{"formula": "Ga₄Al₃Zn", "sg": "Cm", "xc": "PBE", "near-Fermi-level density of states (DOS, window half-width ≈ 0.4 eV) [states/eV per atom]": 0.249, "GaAl–GaZn mixing energy (Aem2 endmembers as reference) [meV per atom]": -2.688}
{"formula": "CdI2-type SnSe₂", "case": "2D slab, 2-layer stack", "xc": "vdW-DF-cx", "cleavage energy [J m⁻²]": 0.32}
{"formula": "TiNbGe₂Si₂", "sg": "F222", "xc": "PBEsol", "near-Fermi-level density of states (DOS, window half-width ≈ 0.2 eV) [states/eV per atom]": 0.276}
{"formula": "wurtzite CdTe", "sg": "P63mc", "case": "(11-20) surface, 11.7 Å film", "xc": "PBE", "CBM depth below vacuum [eV]": 3.96, "expt.": "CdTe (cubic, F-43m): electron affinity 4.28 eV"}
{"formula": "GeSiAs2O", "sg": "Cc", "case": "(010) surface, 6.3 Å film", "xc": "AM05", "remark": "doubtful: it includes the strain energy of another functional's geometry", "surface energy σ [J m⁻²]": 0.13}
{"formula": "D022-TiGa₃", "case": "(100) facet, slab thickness = 7.6 Å", "xc": "PBEsol", "near-Fermi-level density of states (DOS, window half-width ≈ 0.2 eV) [states/eV per atom]": 0.769}
{"formula": "SrSnS2", "sg": "P21/c", "xc": "r²SCAN", "average volume per atom [A^3/atom]": 26.7}
{"formula": "δ-GaSe", "sg": "P6₃mc", "case": "2D slab, 4-layer stack", "xc": "SCAN", "remark": "doubtful", "ionization potential [eV]": 5.49, "expt.": "GaSe (P-6m2): ionisation energy 5.4 eV (ultraviolet photoemission in ultrahigh vacuum)"}
{"formula": "pseudocubic CdIn₂Se₄", "case": "neutral V_Se, calculated in a cell of 28 atoms", "xc": "r²SCAN", "mean outward relaxation of the nearest neighbours around the defect [Å]": -0.115, "greatest distance moved by any host atom [Å]": 0.544}
{"formula": "In₄As₃Sb", "sg": "P3m1", "case": "(112̄0) facet, slab thickness = 11.1 Å", "xc": "r²SCAN", "remark": "doubtful: it includes the strain energy of another functional's geometry", "surface energy σ [J m⁻²]": 0.43}
{"formula": "Sn2Si3Ge5", "sg": "Imm2", "xc": "PBEsol", "average volume per atom [A^3/atom]": 23.8}
{"formula": "NbO", "sg": "Pm3̄m", "case": "(110) facet, slab thickness = 9.9 Å", "xc": "r²SCAN", "workfunction [eV]": 3.07}
{"formula": "BiSbTe", "sg": "P3m1", "case": "(11-20) surface, 8.8 Å film", "xc": "PBEsol", "workfunction [eV]": 4.11}
{"formula": "MgZn₄O₅", "sg": "Cm", "xc": "r²SCAN", "lattice parameter along the a axis [Å]": 10.69, "lattice parameter b [Å]": 3.231, "unit-cell edge length c [Å]": 7.893, "cell angle beta (conventional cell) [°]": 119.7}
{"formula": "Ni2P2As3F3", "sg": "Cm", "case": "sheet, 1 layer", "xc": "rev-vdW-DF2", "formation enthalpy [eV/atom]": -0.64}
{"formula": "β-Ga2O3", "sg": "C2/m", "case": "(100) surface, 17.9 Å film", "xc": "r²SCAN", "ionization potential [eV]": 7.38}
{"formula": "TiSnGeSiO₈", "sg": "P1", "xc": "r²SCAN", "average distance from Ti to its 4 nearest neighbors [Å]": 1.802}
{"formula": "Ru₃Ga", "sg": "I4/mmm", "case": "(100) facet, slab thickness = 7.4 Å", "xc": "PBEsol", "surface energy σ [J m⁻²]": 2.69}
{"formula": "ScGaN₂", "sg": "P3m1", "case": "(112̄0) facet, slab thickness = 5.0 Å", "xc": "PBEsol", "mean nearest-neighbour distance [Å]": 1.929, "extent of the slab's atomic coordinates along the surface normal [Å]": 3.469, "minimum nearest-neighbour distance [Å]": 1.856}
{"formula": "InSbTe₃", "sg": "P1̄", "case": "neutral Sb_In, 30-atom simulation cell, with respect to the elemental phases", "xc": "PBE+D3(BJ)", "remark": "doubtful: it includes the strain energy of another functional's geometry", "defect formation enthalpy ΔHf [eV]": 0.53}
{"formula": "SnSi", "sg": "Pmma", "case": "(100) facet, slab thickness 8.4 Å, H-passivated", "xc": "PBE+D3(BJ)", "ionization potential [eV]": 4.58}
{"formula": "CaBe₂Ge₂", "sg": "P4/nmm", "xc": "PBEsol", "near-Fermi-level density of states (DOS, window half-width ≈ 0.4 eV) [states/eV per atom]": 0.150}
{"formula": "TiNbO₄", "case": "(010) thin film, ~10 Å slab cut parallel to {110} of the tetragonal parent structure, with S occupying the outermost O sites", "xc": "r²SCAN", "near-Fermi-level density of states (DOS, window half-width ≈ 0.2 eV) [states/eV per atom]": 0.497}
{"formula": "PtGe", "case": "(010) thin film, ~7 Å thick, outermost Pt replaced by Zr", "xc": "PBEsol", "calculated Eg [eV]": 0.00}